[rSCAN] CaCu (space group R-3m, #166): theoretical bandgap = 0.0 eV
[DSH] SnTiF6 (space group Fm-3m, #225), on the lattice of SnHfF6: theoretical lowest direct band-gap energy E_dir = 7.481 eV
[DFT (r2SCAN)] LaLu3Co4Si4 (space group I4mm, #107): average DOS within approximately ±0.4 eV of the Fermi level = 0.552 states/eV per atom, max. Γ phonon freq. (computed cell) = 389.6 1/cm, mixing enthalpy with respect to P4/nmm LaCoSi and P4/nmm LuCoSi = 34.03 meV/atom
[hybrid DFT (HSE06)] Mg6Ga2N (space group Fm-3m, #225): cell volume per atom = 18 Å³ per atom
[DFT (PBEsol)] Sr2CaSbCl3 (space group P4/mmm): me* = 0.43 m_0
[MACE-MPA-0+D3(BJ) (machine-learned potential)] BaPbHf2O6 (space group Imm2, #44): cell volume per atom = 14 Å³ per atom
[SevenNet-l3i5 (machine-learned potential)] SrPdO3 (space group P6_322, #182): enthalpy of formation = -1.4 eV/atom
[OFR2] LaIr2Ga2 (space group I4/mmm, #139): enthalpy of formation = -0.8 eV/atom
[MS0] RbSiH2 (space group C2, #5), +2% biaxial strain in the (100) plane: cell volume per atom = 25 Å³ per atom
[hybrid DFT (HSE06)] PtNiAl2 (space group I-4m2, #119): average DOS within approximately ±0.2 eV of the Fermi level = 0.183 states/eV per atom, average vF = 9.911 10⁵ m/s
[hybrid DFT (HSE06)] ScCo2BSi (space group I4mm, #107): single-crystal elastic constant C33 = 294.7 GPa, single-crystal elastic constant C44 = 131.1 GPa, Poisson's ratio (Hill) = 0.218, longitudinal wave speed cL in a polycrystal = 7.967 km/s, vt (polycrystal) = 4.782 km/s, θD from elastic constants = 698.1 K
[DFT (PBEsol)] Fr2PdH6 (space group Fm-3m, #225), at 4 GPa: low-frequency dielectric constant = 6
[DFT (r2SCAN)] Ga2BP3 (space group Cmc2_1, #36): low-frequency dielectric constant = 11
[MS2] AlB2-type niobium diboride, -1.6% biaxial strain in the (10-10) plane: cell volume per atom = 9 Å³ per atom
[r2SCAN+D3(BJ)] TiSiC2 (space group R3m, #160), +2% biaxial strain in the (0001) plane: frequency of the lowest Γ-point optical mode (negative values denote imaginary frequencies) = 95.76 1/cm, average ε∞ = 11.91, static refractive index n(0) averaged over directions = 3.452
[r2SCAN+rVV10] V3Se2 (space group I4/mmm) (remark: without LO-TO splitting): top zone-centre optical mode = 371 1/cm
[PET-OMat-S (machine-learned potential)] TiV5Sn2 (space group P-4m2, #115): cell volume per atom = 16 Å³ per atom
[PET-OMat-S (machine-learned potential)] LaAg5 (space group P6/mmm, #191): bulk modulus B = 68 GPa
[TM] CoNi2Ga (space group P4/mmm, #123): average DOS within approximately ±0.2 eV of the Fermi level = 0.754 states/eV per atom, average vF = 2.318 10⁵ m/s, spin polarization near EF = -71.42 %, maximum site-projected spin moment = 1.568 μ_B
[DFT (PBEsol)] Ca2HgO3 (space group R-3m), on the lattice of Cd2HgO3 (remark: without LO-TO splitting): top zone-centre optical mode = 702 1/cm
[DFT (r2SCAN)] NaPtPS4 (space group I4/mcm, #140): cell volume per atom = 24 Å³ per atom
[DFT (PBEsol)] PdIn (space group Pm-3m), +2% biaxial strain in the (111) plane, other dimensions held: average DOS within approximately ±0.2 eV of the Fermi level = 0.377 states/eV per atom, average vF = 9.394 10⁵ m/s, strain energy = 11.91 meV/atom, average of the two in-plane principal stresses (tension taken as positive) = 5.315 GPa
[DFT (PBEsol)] GaB5P6 (space group P31m, #157): hole eff. mass (directional harmonic avg.) = 0.337 m_0, polycrystalline shear modulus in the Voigt-Reuss-Hill approximation = 129.1 GPa, Young's modulus (Voigt–Reuss–Hill average) = 300.9 GPa, max. Γ phonon freq. (computed cell) = 798.1 1/cm, mixing enthalpy with respect to P63mc GaP and P63mc BP = 97.66 meV/atom, Poisson's ratio (Hill) = 0.166
[DFT (r2SCAN)] Al2AsSb (space group P3m1, #156), -0.5% biaxial strain in the (0001) plane: εzz (z normal to the (0001) plane) = 0.216 %
[MACE-MPA-0 (machine-learned potential)] InFeB2O6 (space group R-3, #148), -1% uniaxial strain along [11-20] (remark: not the ground state): cell volume per atom = 10 Å³ per atom
[DFT (PBEsol)] Au6Bi3Te2Se (space group Cm, #8), on the lattice of Au6Sb3Te2Se: frequency of the lowest Γ-point optical mode (negative values denote imaginary frequencies) = 34.89 1/cm
[DFT (r2SCAN)] Zn3CoN (space group P4/mmm, #123), +2% uniaxial strain along [001], other dimensions held: average DOS within approximately ±0.2 eV of the Fermi level = 0.284 states/eV per atom, spin polarization near EF = -23.56 %, maximum site-projected spin moment = 0.965 μ_B, strain energy = 4.825 meV/atom, uniaxial stress (tension positive) = 6.023 GPa
[r2SCAN+SOC] Al2Cu2S2TeSe (space group Cm, #8) (remark: doubtful): hole eff. mass (directional harmonic avg.) = 0.396 m_0
[mBEEF] NaCuS (space group F-43m, #216): theoretical bandgap = 0.8 eV
[hybrid DFT (HSE06)] TaNbWZn (space group I4/mmm, #139): cell volume per atom = 16 Å³ per atom
[r2SCAN+SOC] molybdenum mononitride (space group P6_3/mmc, #194), -1.2% biaxial strain in the (11-20) plane: cell volume per atom = 10 Å³ per atom [measured: unstrained MoN (P63mc): volume = 10.01 Å³/atom (diffraction)]
[hybrid DFT (HSE06)] L10 MnPd, -1.5% uniaxial strain along [110]: average DOS within approximately ±0.4 eV of the Fermi level = 0.326 states/eV per atom, max. Γ phonon freq. (computed cell) = 208.2 1/cm, maximum site-projected spin moment = 4.515 μ_B, strain energy = 1.652 meV/atom, uniaxial stress (tension positive) = -2.390 GPa [measured: unstrained MnPd (CuAuI type, P4/mmm): ordered moment = 4.4 μB (for Mn, 298 K, neutron diffraction)]